Compound & Symmetry & System & Theory & Remark & Result & experimental value \\
\hline
ordered Ba0.5Ca0.5Pb2 & Pnma, #62 & +4.5% (010) biaxial strain, out-of-plane dimension fixed & DFT (PBEsol) & - & density of states within about 0.4 eV of the Fermi level 0.563 states/eV per atom; energy relative to the unstrained cell 28.76 meV/atom; mean in-plane stress, positive in tension 2.704 GPa & - \\
CoIr8 & I4/mmm, #139 & - & v2-sregTM & - & density of states within about 0.2 eV of the Fermi level 0.991 states/eV per atom & - \\
Hf2SnBaO6 & Fm-3m, #225 & - & DFT-LDA & - & hole mass (harmonic mean over directions) 0.829 m_e & - \\
zinc-blende HgS & - & ε_biax = +1.5% in the (001) plane & r2SCAN meta-GGA & - & volume 26.3 Å³ per atom & unstrained HgS (F-43m): volume = 25.05 Å³/atom (diffraction) \\
ordered Cd0.6Zn0.4Se0.8Te0.2 & Imm2, #44 & - & r2SCAN+D3(BJ)-ATM+SOC & - & theoretical smallest direct gap 0.805 eV & - \\
ZrW2O8 & P-3m1 & - & r2SCAN+D3(BJ) & doubtful: it relaxed to a cell whose proportions differ from the given one's by over 8% & formation energy -2.65 eV per atom & - \\
Si4H8N2S2 & C2/c, #15 & ε_biax = -1% in the (100) plane & HSE06 hybrid DFT & - & theoretical smallest direct gap 4.850 eV & - \\
ordered CdSn0.5Si0.5AsSb & P1, #1 & - & r2SCAN meta-GGA & doubtful: the gap is so narrow that the bands may be inverted & hole mass (harmonic mean over directions) 0.059 m_e & - \\
Mo2ZrS8 & P-3m1, #164 & - & GLLB-SC & - & electron effective mass 0.73 electron masses & - \\
CrZrSb & Pnma, #62 & - & DFT (PBEsol) & - & formation energy -0.33 eV per atom & - \\
ordered Hf0.5Ti0.5SnSeTe3 & P1, #1 & - & r2SCAN+D3(BJ) & - & volume 29.9 Å³ per atom & - \\
LiNbO3-type ZnTiO3 & R3c & +1.2% uniaxial strain along [0001] & HSE06 hybrid DFT & - & lattice constant a 5.074 Å; lattice constant c 13.90 Å; density 5.183 g/cm³; mean distance to the nearest neighbour 1.886 Å; shortest distance from Zn to its first shell of neighbours 2.028 Å; longest distance from Zn to its first shell of neighbours 2.242 Å & unstrained ZnTiO3 (LiNbO3 type, R3c): a = 5.095, c = 13.718 Å; unstrained ZnTiO3 (R-3): density = 5.12 g/cm³ (298 K) \\
TiS2O6 & P-3m1 & - & rev-vdW-DF2 & - & formation energy -1.88 eV per atom & - \\
Ta2PdO6 & Cmmm, #65 & - & DFT-LDA & - & density of states within about 0.4 eV of the Fermi level 0.401 states/eV per atom & - \\
BiIn2As & P-4m2, #115 & - & DFT-LDA & without LO-TO splitting & highest zone-center phonon 199 cm⁻¹ & - \\
TiNb2In & P42/mmc & - & vdW-DF3-opt1 & - & density of states within about 0.2 eV of the Fermi level 1.410 states/eV per atom & - \\
rock-salt HgO & Fm-3m & started as I4/mmm & DFT (PBEsol) & - & volume 14.2 Å³ per atom & HgO (Imm2): volume = 16.13 Å³/atom (diffraction) \\
Kr & P63/mmc & - & HSE06+D3 & - & theoretical smallest direct gap 8.647 eV; shear modulus (Hill average) 0.95 GPa; Young's modulus (Hill average) 2.41 GPa; energy relative to the fcc structure 0.44 meV/atom; Poisson's ratio (Hill average) 0.265 & Kr (Fm-3m): optical gap = 10.17 eV (n=1 exciton in vacuum-ultraviolet absorption) \\
YBaSe2F & P4/mmm, #123 & - & DFT (PBEsol) & - & elastic constant C13 17.35 GPa; elastic constant C33 158.8 GPa; elastic constant C44 20.00 GPa; Poisson's ratio (Hill average) 0.266; longitudinal speed of sound in a polycrystal 4.549 km/s; transverse speed of sound in a polycrystal 2.567 km/s & - \\
Ni12WMg3 & P4/mmm, #123 & - & PBEsol+SOC & - & magnetic moment 0.15 μB per atom & - \\
SnSi2O6 & C222, #21 & P2 chemical order, 67% hetero-pairs & SevenNet-0 (machine-learned potential) & - & volume 16.7 Å³ per atom & - \\
Ag5ZrLu4 & P4/mmm, #123 & - & r2SCAN+SOC & - & density of states within about 0.2 eV of the Fermi level 0.752 states/eV per atom & - \\
HgBe7S6Se2 & P3m1 & - & SOGGA11-X & - & theoretical band gap 3.94 eV & - \\
Cr2ScSi2 & I4/mmm, #139 & using the SmCr2Si2 cell parameters & DFT (PBEsol) & doubtful & spin polarisation near the Fermi level 42.43 % & - \\